With HSEsol, we obtain for calcium iridate (CaIrO3) in P6_322 a D(E) averaged from about 0.4 eV below to about 0.4 eV above E_F of 0.351 states/eV per atom.
With HSE, we obtain for Sr3Au2Sn2Pb2 in Cm a D(E) averaged from about 0.4 eV below to about 0.4 eV above E_F of 0.327 states/eV per atom and a mixing energy relative to Sr3Au2Sn4 and Sr3Au2Pb4 in the C2/m structure of 1.586 meV per atom.
Calculations on SrZn3Sb3 in R-3 with HSE12s (remark: doubtful) yield a D(E) averaged from about 0.4 eV below to about 0.4 eV above E_F of 0.344 states/eV per atom.
Calculations on neutral Sc_i in Sc3Pd2NiSn3 in P-62m (27-atom cell) with HISS yield a D(E) averaged from about 0.4 eV below to about 0.4 eV above E_F of 0.305 states/eV per atom.
Calculations on Ca2Pt3PdGe4 in P-4m2 with GGA-PBEsol (remark: doubtful: it relaxed to a cell whose proportions differ from the given one's by over 8%) yield a D(E) averaged from about 0.4 eV below to about 0.4 eV above E_F of 0.450 states/eV per atom.
Calculations on MnFe2Co3Ni6 in P2/m with LDA yield a D(E) averaged from about 0.4 eV below to about 0.4 eV above E_F of 1.155 states/eV per atom, a DOS spin polarization near E_F of -3.75 % and a maximum atom-resolved spin moment of 2.607 Bohr magnetons.
Calculations on Sr substituting for Y (next to 1 Ni and 6 Pt) in Y3Pt2Ni in P21/m (1 in 12) with r²SCAN yield a D(E) averaged from about 0.4 eV below to about 0.4 eV above E_F of 0.604 states/eV per atom.
Calculations on In substituting for Cr in NbCrN in P4/nmm (1 in 8) with r²SCAN yield a D(E) averaged from about 0.4 eV below to about 0.4 eV above E_F of 0.429 states/eV per atom.
With rev-vdW-DF2, we obtain for ordered SnS1.5Te0.5 in Pm a D(E) averaged from about 0.4 eV below to about 0.4 eV above E_F of 0.186 states/eV per atom.
Calculations on Ca2Cu4GeAs3 in P-4m2 with HSE yield a D(E) averaged from about 0.4 eV below to about 0.4 eV above E_F of 0.222 states/eV per atom.
With HSE12s, we obtain for Ga_Al (next to 6 Al and 6 Ti) in Ti2Al3 in P4/m (1 in 24) a D(E) averaged from about 0.4 eV below to about 0.4 eV above E_F of 0.428 states/eV per atom.
With r2SCAN+rVV10, we obtain for Mn_Al in PdAl2 in Fm-3m (1 in 32) (remark: doubtful) a D(E) averaged from about 0.4 eV below to about 0.4 eV above E_F of 0.346 states/eV per atom.
Calculations on neutral V_Au (next to 6 Au, 2 Ga and 6 Mg) in Mg5Au6Ga in C2/m (24-atom cell) with LDA+SOC (remark: doubtful) yield a D(E) averaged from about 0.4 eV below to about 0.4 eV above E_F of 0.325 states/eV per atom.
With r2SCAN+rVV10, we obtain for Au_Ni in MgNiSi in P4/nmm (1 in 8) a D(E) averaged from about 0.4 eV below to about 0.4 eV above E_F of 0.475 states/eV per atom.
Calculations on neutral Nb_Ge in Nb6PtGe in Pm-3 (32-atom cell) with HSE yield a D(E) averaged from about 0.4 eV below to about 0.4 eV above E_F of 0.885 states/eV per atom.
Calculations on Zn_Al (12-fold site) in ScMn4Al8 in C2/m (1 in 16) with GGA-PBEsol yield a D(E) averaged from about 0.4 eV below to about 0.4 eV above E_F of 0.694 states/eV per atom.
With HSE, we obtain for neutral V_Bi in Mg4PdBi in C2/c (24-atom cell) a D(E) averaged from about 0.4 eV below to about 0.4 eV above E_F of 0.308 states/eV per atom.
Calculations on Rh2In5 in C2/m with HSE yield a D(E) averaged from about 0.4 eV below to about 0.4 eV above E_F of 0.255 states/eV per atom.
With HSE, we obtain for neutral Mg_Rh (8-fold site) in Mg5Rh6Bi in C2/m (36-atom cell) a D(E) averaged from about 0.4 eV below to about 0.4 eV above E_F of 0.212 states/eV per atom.
With BEEF-vdW, we obtain for a neutral Ni vacancy in YNi6Ge6 in P-31m (39-atom cell) a D(E) averaged from about 0.4 eV below to about 0.4 eV above E_F of 0.538 states/eV per atom.
Calculations on S_P (5-fold site) in Ca2Ni4ZnP3 in C222 (1 in 9) with optPBE-vdW yield a D(E) averaged from about 0.4 eV below to about 0.4 eV above E_F of 0.539 states/eV per atom.
With r2SCAN+SOC, we obtain for Pt substituting for Ir (4-fold site) in Mg2TiIr5B2 in P4/mbm (1 in 20) a D(E) averaged from about 0.4 eV below to about 0.4 eV above E_F of 0.197 states/eV per atom.
Calculations on neutral Pd_i in PdHF6 in C2/m (32-atom cell) with r2SCAN-L yield a D(E) averaged from about 0.4 eV below to about 0.4 eV above E_F of 0.425 states/eV per atom.
Calculations on TaCo2Al in Fm-3m with SOGGA11 yield a D(E) averaged from about 0.4 eV below to about 0.4 eV above E_F of 0.639 states/eV per atom, a DOS spin polarization near E_F of -4.64 % and a maximum atom-resolved spin moment of 0.902 Bohr magnetons. Measurements on TaCo2Al (Fm-3m) find an ordered moment of 0.75 μB (for Co).
Calculations on Mo_Hf in HfPdSn in P6_3mc (1 in 12) with r²SCAN yield a D(E) averaged from about 0.4 eV below to about 0.4 eV above E_F of 0.296 states/eV per atom.
With HSE12s, we obtain for Hf_Ti (site 2 of 3) in Ti5MoCo4 in P4/mmm (1 in 20) a D(E) averaged from about 0.4 eV below to about 0.4 eV above E_F of 0.613 states/eV per atom.
Calculations on Zr2V3Pt in P63/mmc with GGA-PBEsol yield a D(E) averaged from about 0.4 eV below to about 0.4 eV above E_F of 1.009 states/eV per atom, an arithmetic mean of the Voigt and Reuss shear moduli of 73.79 GPa, a Young's modulus (Voigt–Reuss–Hill average) of 195.0 GPa, an elastic stiffness coefficient c11 of 265.7 GPa, an elastic stiffness coefficient c12 of 131.3 GPa and an elastic stiffness coefficient c13 of 134.5 GPa.
Calculations on Fe_Co in HfTiMoCo in F-43m (1 in 8) with BEEF-vdW yield a D(E) averaged from about 0.4 eV below to about 0.4 eV above E_F of 0.910 states/eV per atom, a DOS spin polarization near E_F of -12.08 % and a maximum atom-resolved spin moment of 1.906 Bohr magnetons.
With r²SCAN, we obtain for Hf2NbWC3 in P-1 a D(E) averaged from about 0.4 eV below to about 0.4 eV above E_F of 0.337 states/eV per atom and a mixing energy relative to Hf2W2C3 and Hf2Nb2C3 in the C2/m structure of -3.420 meV per atom.
Calculations on palladium sulfide (PdS) in P-3m1 (under +2% of biaxial strain in the (0001) plane) with GGA-PBEsol yield a D(E) averaged from about 0.4 eV below to about 0.4 eV above E_F of 0.577 states/eV per atom.
With r2SCAN+D3(BJ)-ATM, we obtain for Pd6AuCu2Sn3 in Pmmm a D(E) averaged from about 0.4 eV below to about 0.4 eV above E_F of 0.402 states/eV per atom.
Calculations on Tl substituting for Sn (next to 1 Ge and 3 Sn) in Sn5Ge4Si3 in Cm (1 in 15) with GGA-PBEsol yield a D(E) averaged from about 0.4 eV below to about 0.4 eV above E_F of 0.200 states/eV per atom.